Compound & Symmetry & Case & Method & Remark & Heat of formation [eV atom⁻¹] & experiment \\
\hline
β-Ga$_2$Se$_3$ & - & - & vdW-DF-cx & - & -0.55 & Ga2Se3 (phase not stated): formation enthalpy = -406 kJ/mol (298 K, emf cell) \\
klockmannite CuSe & - & - & r2SCAN+D4 & - & -0.17 & formation enthalpy = -39.5 kJ/mol (powder, 298.15 K, calorimetry) \\
β-SrCN2 & R-3m & - & rev-vdW-DF2 & - & -0.94 & SrCN2 (phase not stated): formation enthalpy = -72.5 kcal/mol (298 K) \\
delta3-MoN & - & - & SCAN & - & -0.49 & MoN (phase not stated): formation enthalpy = -70 kJ/mol, or -0.363 eV/atom \\
B1 MgS & - & - & PBE+D3 & - & -1.56 & formation enthalpy = -346 kJ/mol (298.15 K) \\
zinc-blende InP & F-43m & - & PET-OMATPES (a learned potential that was trained on r2SCAN), at its own relaxed structure and not DFT's & - & -0.37 & formation enthalpy = -88.7 kJ/mol (298 K) \\
Ti4O7 & P-1 & - & RPBE & - & -2.79 & formation enthalpy = -3404.5 kJ/mol (single crystal, 298.15 K, 3rd law equilibria) \\
InBr$_3$ & No. 12 & - & vdW-DF3-opt2 & - & -0.82 & formation enthalpy = -428.9 kJ/mol (298.15 K) \\
HfAg & No. 129 & - & DFT (PBE) & - & -0.12 & - \\
ceria (CeO$_2$) & - & - & MS2 & - & -3.52 & formation enthalpy = -3.761 eV/atom (fluorite, 298 K) \\
LaFe4Sb12 & Im-3 & - & DFT (PBEsol) & - & -0.28 & - \\
spinel MgCr$_2$O$_4$ & - & - & HSE06 hybrid DFT & - & -2.55 & formation enthalpy = -426.3 kcal/mol (298 K) \\
NbN & Fm-3m & - & DFT-LDA & - & -1.37 & NbN (phase not stated): formation enthalpy = -59 kcal/mol (298 K) \\
NdFeO$_3$ & No. 62 & - & r2SCAN+rVV10 & - & -2.81 & formation enthalpy = -1360 kJ/mol (compiled experimental thermochemistry) \\
wurtzite-stannite Cu$_2$CdGeS$_4$ & No. 31 & - & r2SCAN0 & - & -0.62 & - \\
rock-salt PbTe & No. 225 & - & DFT (PBE) & - & -0.41 & formation enthalpy = -70.71 kJ/mol \\
half-Heusler MnIrSn & - & - & PBE+D3 & - & -0.06 & - \\
NiAs-type PtSn & - & r²SCAN-relaxed geometry & RPA & from white Sn & -0.66 & formation enthalpy = -117 kJ/mol (give or take 0.022, at 298 K, by direct calorimetry) \\
LaVI$_5$O$_{16}$ & No. 14 & - & MS2 & - & -1.05 & - \\
K$_3$Cu$_3$Th$_2$S$_7$ & No. 63 & - & optB88-vdW & - & -1.46 & - \\
γ′-Fe$_4$N & No. 221 & - & r2SCAN meta-GGA & - & -0.06 & formation enthalpy = -2.6 kcal/mol (γ' face-centred cubic) \\
Heusler Pd$_2$ZrIn & - & - & revPBE+D3 & - & -0.72 & - \\
Ti$_4$Ni$_2$O & No. 227 & - & DFT (PBE) & - & -1.07 & - \\
BeAl2O4 & Pnma & - & r2SCAN+rVV10 & - & -3.29 & formation enthalpy = -2300.8 kJ/mol (chrysoberyl, 298 K) \\
AuCu3-type LuPd$_3$ & - & - & vdW-DF2 & - & -0.90 & - \\
rock-salt CaSe & No. 225 & - & optB88-vdW & - & -2.18 & formation enthalpy = -88 kcal/mol (298 K) \\
α-Na$_2$B$_4$O$_7$ & - & - & HSE06+D3 & - & -2.48 & formation enthalpy = -3291 kJ/mol, or -2.624 eV/atom (triclinic, 298 K) \\
CaTe2O5 & P21/c & - & HSE06 hybrid DFT & - & -1.63 & - \\
NaCl-type BaSe & - & - & vdW-DF-cx & - & -2.12 & formation enthalpy = -89 kcal/mol (298.15 K) \\
WOCl$_4$ & No. 79 & - & PBE+D3 & D3 may have made this false & -1.31 & formation enthalpy = -689 kJ/mol (tetragonal) \\
BaAg$_2$SnS$_4$ & No. 23 & - & optB86b-vdW & - & -0.82 & - \\
δ-CsSnI$_3$ & - & - & LAK & - & -1.03 & - \\